| Compound | Symmetry | Case | expt. | Method | Mean atomic volume [A^3/atom] |
|---|---|---|---|---|---|
| TaZrNbN3 | P3m1 | - | - | DFT-r2SCAN | 11.1 |
| Al<sub>2</sub>AsP | P-4m2 | - | - | DFT-r2SCAN | 21.6 |
| Zn<sub>3</sub>Cd<sub>3</sub>S<sub>2</sub>Se<sub>2</sub>Te<sub>2</sub> | Pc | 2 + 2 superlattice | - | PET-OMat-S (machine-learned potential) | 27.2 |
| BiRuO<sub>3</sub> | R3c | - | - | MACE-MPA-0 (machine-learned potential) | 12.8 |
| TiSnO<sub>4</sub> | I-4m2 | 1 + 1 superlattice | - | PET-MAD-S 1.6 (machine-learned potential) | 12.6 |
| alpha-BeCl<sub>2</sub> | Ibam | - | volume 22.58 Å³/atom (diffraction) | PBE+D3(BJ) | 22.1 |
| NiPtAg<sub>2</sub>Cu<sub>4</sub> | P4/mmm | 2 + 2 superlattice | - | DFT-PBEsol | 13.0 |
| SiGeO<sub>4</sub> | F-43m | 1 + 1 superlattice | - | DFT-PBEsol | 18.9 |
| RbCuS<sub>2</sub> | Cmcm | - | - | DFT-PBEsol | 31.2 |
| GeNbCSn | P3m1 | - | - | DFT-PBEsol | 18.2 |
| InGaAlAs<sub>2</sub>Sb | Pmn2<sub>1</sub> | 2 + 2 superlattice | - | DFT-PBE | 27.7 |
| hcp Li | P63/mmc | - | volume 21.34 Å³/atom (78 K, diffraction) | MEAM (force field) | 21.3 |